* 15R-silicon carbide, +1.2% (0001) biaxial strain: Vashishta (force field) volume 10 Å³ per atom [lab value: unstrained SiC (P3m1): volume = 10.35 Å³/atom (diffraction)]
* tetragonal CrN₃TiZr [I4mm, #107]: DFT-PBE density 6.187 g/cm³, mean distance to the nearest neighbour 2.055 Å, lattice constant a 3.105 Å, lattice constant c 12.98 Å, mean distance from the Ti site to its 6 nearest neighbours 2.178 Å
* orthorhombic N₅Ti₄Zr [Immm, #71]: DFT-r2SCAN density of states within about 0.2 eV of the Fermi level 0.403 states/eV per atom
* hexagonal Pb₆S₅Se [P-6m2, #187]: PET-MAD-S 1.6 (machine-learned potential) volume 33 Å³ per atom
* orthorhombic Mn₂PbSeTe₂ [Imm2, #44]: MACE-MPA-0 (machine-learned potential) volume 34 Å³ per atom
* CaTaNb2O6 [Amm2]: DFT (LDA) density 6.897 g/cm³, mean distance to the nearest neighbour 2.009 Å, lattice constant a 2.873 Å, lattice constant b 11.58 Å, lattice constant c 7.277 Å, mean distance from the Ca site to its 10 nearest neighbours 2.599 Å
* monoclinic Se₄SnV [P2/m, #10]: r2SCAN+rVV10 net moment 0.2 μB per atom
* cubic potassium cadmium fluoride: WC (remark: doubtful) hole mass (harmonic mean over directions) 1.046 m_e
* Cd2SeS [P-4m2], +2% uniaxial strain along [100]: Stillinger-Weber (force field) volume 27 Å³ per atom
* tetragonal CoCuHg₂ [P4/mmm, #123]: LAK net moment 0.4 μB per atom
* rhombohedral IGZO [R3m, #160]: PBE+D3(BJ) (remark: doubtful) hole mass (harmonic mean over directions) 0.974 m_e
* tetragonal Ce₂InO₂ [I4/mmm, #139]: SevenNet-0 (machine-learned potential) volume 21 Å³ per atom
* tetragonal CuH₂InO₂ [P-4m2, #115], at a pressure of 4 GPa: BLYP (remark: doubtful) density of states within about 0.2 eV of the Fermi level 0.115 states/eV per atom
* cubic Ca₃Ga [Fm-3m, #225]: BLYP density of states within about 0.2 eV of the Fermi level 0.734 states/eV per atom, mean Fermi velocity 3.771 10⁵ m/s
* monoclinic Mo₄TaTi [P2/m, #10], -0.75% (001) biaxial strain: DFT-PBE theoretical band gap 0.0 eV
* pyrite-type ruthenium disulfide [Pa-3, #205]: DFT-r2SCAN lattice constant a 5.632 Å, density 6.142 g/cm³, mean distance to the nearest neighbour 2.245 Å, shortest distance from Ru to its first shell of neighbours 2.360 Å, longest distance from Ru to its first shell of neighbours 2.360 Å [lab value: a = 5.59 Å (laurite, natural crystal, X-ray diffraction), density = 6.14 g/cm³ (C2 type)]